Calculated properties

1. BiSb3Se2Te4 [R3m], +1% biaxial strain in the (0001) plane: PET-MAD-S 1.6+D3(BJ) (machine-learned potential) atomic volume 31.6 A^3/atom
2. ordered Mg0.6Cd0.2Hg0.2S0.2Se0.8 [Pm], +2.4% biaxial strain in the (001) plane: MACE-MPA-0 (machine-learned potential) atomic volume 28.5 A^3/atom
3. ordered Ge0.25Si0.75O2 [P3], -1% biaxial strain in the (0001) plane: rigid-ion Morse (force field) atomic volume 17.3 A^3/atom
4. AuGaCl4 [Cmmm]: DFT-LDA atomic volume 21.9 A^3/atom
5. TiGa3N4 [Pm-3m]: SevenNet-l3i5 (machine-learned potential) atomic volume 9.9 A^3/atom
6. GeSc2Te4 [Cccm]: DFT-LDA atomic volume 27.4 A^3/atom
7. Ba2ZrHfO6 [P4/mmm]: GGA-PBEsol atomic volume 14.4 A^3/atom
8. antifluorite rubidium sulfide [Fm-3m]: GGA-PBEsol atomic volume 37.7 A^3/atom; vs expt.: volume 37.31 Å³/atom (diffraction)
9. cadmium telluride (CdTe) [I4/mmm]: PET-MAD-S 1.6 (machine-learned potential) atomic volume 28.2 A^3/atom; vs expt.: CdTe (F-43m): volume 34.01 Å³/atom (diffraction)
10. ordered Ge0.5Si0.5C [R3m]: r2SCAN+rVV10 atomic volume 15.0 A^3/atom
11. antimony trisulfide (Sb2S3) [C2/m], -3% biaxial strain in the (001) plane: vdW-DF-C09 atomic volume 22.6 A^3/atom; vs expt.: unstrained Sb2S3 (Pnma): volume 24.36 Å³/atom (diffraction)
12. CsTlF3 [Fm-3m], -1.6% biaxial strain in the (110) plane: GGA-PBEsol atomic volume 20.9 A^3/atom
13. Sc6FeSb2 [P-62m], -1% biaxial strain in the (0001) plane: GGA-PBEsol atomic volume 20.9 A^3/atom; vs expt.: unstrained Sc6FeSb2 (P-62m): volume 21.81 Å³/atom (diffraction)
14. Al2CS [R3m], +2% uniaxial strain along [11-20]: PET-OMAD-S (machine-learned potential) atomic volume 15.5 A^3/atom
15. RuFe3C4 [R3], -0.75% biaxial strain in the (11-20) plane: PET-OMAD-S (machine-learned potential) atomic volume 8.4 A^3/atom
16. SnSi3Ge4 [Amm2]: GGA-PBE atomic volume 23.8 A^3/atom
17. ordered PdGe0.5Si0.5 [Pmn21], -0.75% biaxial strain in the (001) plane: MACE-MPA-0 (machine-learned potential) atomic volume 15.4 A^3/atom
18. Sr3Ru2SnO9 [P4/mmm], +1% biaxial strain in the (110) plane: MACE-MPA-0 (machine-learned potential) atomic volume 13.2 A^3/atom
19. CeZr [R-3m], +0.5% biaxial strain in the (0001) plane: GGA-PBE atomic volume 25.6 A^3/atom
20. EuSrVO4 [I4mm], +1% uniaxial strain along [100]: GGA-PBEsol atomic volume 12.7 A^3/atom
21. ordered CdSe0.75Te0.25 [Cm]: GGA-PBEsol atomic volume 29.7 A^3/atom
22. ordered Sc0.75Al0.25N [R-3m]: MACE-MPA-0 (machine-learned potential) atomic volume 10.7 A^3/atom
23. ordered Mg0.4Zn0.6O [I-4m2], -1.5% uniaxial strain along [001]: rigid-ion Morse (force field) atomic volume 11.8 A^3/atom
24. ordered Na0.4Li0.6F [I4/mmm], +3% biaxial strain in the (001) plane: GGA-PBEsol atomic volume 10.6 A^3/atom